Calculated properties

When orthorhombic CdHg2Te3 (space group Imm2) (-2.4% biaxial strain in the (001) plane) is calculated with DFT-PBEsol, the V/N is 33.9 Å³/atom.
We ran MACE-MPA-0 (machine-learned potential) on rhombohedral Zn2SnGeO6 (space group R3) (at 4 GPa) and found that its V/N is 10.8 Å³/atom.
We ran SevenNet-0 (machine-learned potential) on tetragonal PbCdS2 (space group I4/mcm) (at 6 GPa) and found that its V/N is 21.3 Å³/atom.
We ran DFT (LDA) on ZnTe (space group F-43m) and found that its V/N is 26.9 Å³/atom. When ZnTe (F-43m) is measured, the volume is 28.08 Å³/atom (diffraction).
We ran DFT-PBEsol on cubic CoTi (space group Pm-3m) (at 6 GPa) and found that its V/N is 12.2 Å³/atom.
When Au2Ga5 (space group I4/mmm) (at 8 GPa) is calculated with TPSS, the V/N is 16.1 Å³/atom.
We ran MACE-MPA-0 (machine-learned potential) on trigonal AlInSb2 (space group P3m1) and found that its V/N is 30.5 Å³/atom.
We ran rev-vdW-DF2 on 2H-tungsten(IV) telluride (-3% biaxial strain in the (0001) plane) and found that its V/N is 24.5 Å³/atom.
When La2Ag4PbGa (space group R-3m) is calculated with DFT (LDA), the V/N is 21.5 Å³/atom.
We ran EAM (force field) on Co3Pd (space group R-3m) (-2% biaxial strain in the (0001) plane) and found that its V/N is 12.0 Å³/atom.
We ran DFT-PBEsol on ZrMoO5 (space group Pm) and found that its V/N is 13.5 Å³/atom.
When monoclinic Mg2YVO6 (space group Cc) is calculated with DFT-PBE, the V/N is 12.7 Å³/atom.
When trigonal InGa2N2As (space group P3m1) is calculated with DFT-PBEsol, the V/N is 16.2 Å³/atom.
We ran PBE+D3(BJ) on In4TeSeS2 (space group P3m1) and found that its V/N is 29.1 Å³/atom.
We ran rigid-ion Morse (force field) on tetragonal zirconium(IV) oxide (+1.5% biaxial strain in the (001) plane) (remark: doubtful) and found that its V/N is 11.3 Å³/atom. Experiment gives unstrained ZrO2 (P42/nmc) a volume of 11.13 Å³/atom (diffraction).
When hexagonal Y2InGaO6 (space group P-6m2) (+1% biaxial strain in the (0001) plane) is calculated with MACE-MPA-0 (machine-learned potential), the V/N is 13.8 Å³/atom.
We ran GFN1-xTB (tight binding) on Pb4SSe3 (space group P4/mmm) (-4.5% uniaxial strain along [001]) and found that its V/N is 24.1 Å³/atom.
We ran DFT-PBEsol on monoclinic MgCd2Se3 (space group P21) (-1% uniaxial strain along [010]) (remark: doubtful: it relaxed to a cell whose proportions differ from the given one's by over 8%) and found that its V/N is 27.4 Å³/atom.
When hexagonal Ni2SnBi (space group P-6m2) is calculated with DFT-PBEsol, the V/N is 17.7 Å³/atom.
We ran PET-OMat-S (machine-learned potential) on omega-Nb (space group P6/mmm) and found that its V/N is 18.7 Å³/atom. Experimentally, Nb (Im-3m) has a volume of 17.98 Å³/atom (diffraction).
When hexagonal WSSe (space group P-6m2) (at 1.5 GPa) is calculated with r2SCAN+rVV10+SOC, the V/N is 18.8 Å³/atom.
We ran DFT-PBEsol on orthorhombic Ni3AgAl4 (space group Cmmm) and found that its V/N is 12.7 Å³/atom.
When Mg2CdZnTe4 (space group P3m1) (P3m1 order with 40% unlike pairs) is calculated with DFT (LDA), the V/N is 31.7 Å³/atom.
We ran PET-OMat-S (machine-learned potential) on RhSb3 (space group Im-3) and found that its V/N is 25.7 Å³/atom. As measured, it has a volume of 24.59 Å³/atom (diffraction).